HSE gives Li<sub>5</sub>AsH<sub>2</sub> [Cmmm, #65] a theoretical direct gap E<sub>g</sub>^dir of 1.17 eV and a theoretical band gap in the presence of spin-orbit coupling of 0.94 eV.

HSE gives Pb<sub>2</sub>Li<sub>2</sub>S<sub>3</sub> [C2/m, #12] a theoretical direct gap E<sub>g</sub>^dir of 1.86 eV, a volumetric mass density of 5.36 g cm⁻³ and a formation energy ΔE<sub>cp</sub> relative to the most competing phases of 24 meV per atom.

HSE gives Li$_{2}$CaNiS$_{3}$ [R3m] a theoretical direct gap E<sub>g</sub>^dir of 3.10 eV.

HSE predicts that InAuZn<sub>2</sub>O<sub>4</sub> [R3m, #160] has a theoretical direct gap E<sub>g</sub>^dir of 2.38 eV and a theoretical band gap in the presence of spin-orbit coupling of 1.02 eV.

r²SCAN+U+rVV10 gives AgSbO2F2 [C2/c] a theoretical direct gap E<sub>g</sub>^dir of 1.21 eV.

r²SCAN+U predicts that HfCuO<sub>3</sub> [P6<sub>3</sub>/mmc, #194] has a theoretical direct gap E<sub>g</sub>^dir of 1.59 eV.

HSE gives V<sub>3</sub>Ga<sub>2</sub>S<sub>6</sub> [P-3m1, #164] a theoretical direct gap E<sub>g</sub>^dir of 1.58 eV.

r²SCAN+U+rVV10 gives NaCu2MnTc4O12 [Immm] a theoretical direct gap E<sub>g</sub>^dir of 0.80 eV.

r²SCAN+rVV10 predicts that VCu<sub>2</sub>S<sub>2</sub> [P-3m1, #164] has a theoretical direct gap E<sub>g</sub>^dir of 1.54 eV.

HSE gives K2Se2O7 [C2/c] a theoretical direct gap E<sub>g</sub>^dir of 5.52 eV, a volumetric mass density of 3.05 g cm⁻³ and a formation energy ΔE<sub>cp</sub> relative to the most competing phases of -31 meV per atom.

HSE predicts that Al<sub>4</sub>Ga<sub>7</sub>As<sub>11</sub> [Imm2, #44] has a theoretical direct gap E<sub>g</sub>^dir of 1.85 eV.

HSE gives InSiTe<sub>3</sub> [R-3, #148] a theoretical direct gap E<sub>g</sub>^dir of 1.36 eV.

HSE predicts that MgIn2Se4 [I-4] has a theoretical direct gap E<sub>g</sub>^dir of 2.33 eV, a volumetric mass density of 4.66 g cm⁻³ and a formation energy ΔE<sub>cp</sub> relative to the most competing phases of -15 meV per atom.

HSE gives Fe<sub>5</sub>BiBa<sub>4</sub>O<sub>13</sub> [P6<sub>3</sub>mc, #186] a theoretical direct gap E<sub>g</sub>^dir of 2.73 eV.

r²SCAN+rVV10 predicts that Al<sub>3</sub>SbO<sub>6</sub> [R-3, #148] has a theoretical direct gap E<sub>g</sub>^dir of 4.04 eV.

r²SCAN gives TiGa<sub>2</sub>ZnO<sub>6</sub> [C2, #5] a theoretical direct gap E<sub>g</sub>^dir of 2.86 eV.

r²SCAN+U predicts that O'3-sodium nickel oxide [C2/m, #12] has a theoretical direct gap E<sub>g</sub>^dir of 1.03 eV.

HSE gives Rb8Sr6Lu6SnTe7O42 [R-3] a theoretical direct gap E<sub>g</sub>^dir of 3.72 eV.

HSE predicts that columbite-type zinc metavanadate has a theoretical direct gap E<sub>g</sub>^dir of 3.52 eV. In the lab, ZnV2O6 (C2/m) shows a smallest direct gap of 2.6 eV (powder, diffuse reflectance).

r²SCAN+U predicts that Cu<sub>2</sub>PbO<sub>4</sub> [I4<sub>1</sub>/a, #88] has a theoretical direct gap E<sub>g</sub>^dir of 0.21 eV.

HSE gives AlPO4 [P21/c] a theoretical direct gap E<sub>g</sub>^dir of 7.79 eV.

HSE predicts that InCdSbTe [R3m, #160] has a theoretical direct gap E<sub>g</sub>^dir of 0.82 eV.

r²SCAN+U predicts that OsCrSr<sub>2</sub>O<sub>6</sub> [P2<sub>1</sub>/m, #11] has a theoretical direct gap E<sub>g</sub>^dir of 0.89 eV.

r²SCAN+rVV10 gives SnBi<sub>2</sub>Te<sub>5</sub> [C2, #5] a theoretical direct gap E<sub>g</sub>^dir of 0.45 eV.

HSE predicts that Mo<sub>2</sub>ZnMgN<sub>4</sub> [P-3m1, #164] has a theoretical direct gap E<sub>g</sub>^dir of 2.59 eV.

r²SCAN predicts that CaNF [P2/m, #10] has a theoretical direct gap E<sub>g</sub>^dir of 1.85 eV.

HSE predicts that NiAgF<sub>4</sub> [I4<sub>1</sub>md, #109] has a theoretical direct gap E<sub>g</sub>^dir of 1.74 eV.

r²SCAN+U+rVV10 predicts that Fe<sub>9</sub>(OH)<sub>27</sub>·5H<sub>2</sub>O [P1, #1] has a theoretical direct gap E<sub>g</sub>^dir of 2.54 eV.

r²SCAN predicts that Mg<sub>3</sub>B<sub>6</sub>C<sub>8</sub> [C2/c, #15] has a theoretical direct gap E<sub>g</sub>^dir of 1.20 eV.

HSE predicts that Mo<sub>4</sub>MnCoNiB<sub>7</sub>N<sub>7</sub>Se<sub>2</sub>S<sub>6</sub>Cl<sub>6</sub> [P3, #143] has a theoretical direct gap E<sub>g</sub>^dir of 1.83 eV.

r²SCAN+rVV10 predicts that phosphorus pentaselenide [P-1, #2] (spin polarization neglected) has a theoretical direct gap E<sub>g</sub>^dir of 1.40 eV.

r²SCAN predicts that Ti<sub>2</sub>C<sub>3</sub>N<sub>6</sub> [P6<sub>3</sub>22, #182] has a theoretical direct gap E<sub>g</sub>^dir of 0.19 eV.